First-principles data

Task: estimate the GGA-PBEsol result for cubic Li3Bi (Fm-3m) (-2.25% uniaxial strain along [111]).
Answer: a-axis lattice constant 6.597 Å, ρ<sub>calc</sub> 5.319 g/cc, average nearest-neighbor distance 2.813 Å, shortest center-to-vertex distance in the Li coordination polyhedron 2.812 Å, d<sub>max</sub> from Li to its first coordination shell 2.871 Å and average transverse strain 0.022 %
Measurements on unstrained Li3Bi (Fm-3m) find a = 6.706 Å (powder X-ray diffraction) and a density of 5.03 g/cm³ (X-ray density).

Task: estimate the GGA-PBEsol result for Ti<sub>3</sub>Fe<sub>6</sub>Sn<sub>2</sub>C (P-3m1).
Answer: a-axis lattice constant 4.116 Å, lattice constant c 9.901 Å, ρ<sub>calc</sub> 8.325 g/cc and average nearest-neighbor distance 2.291 Å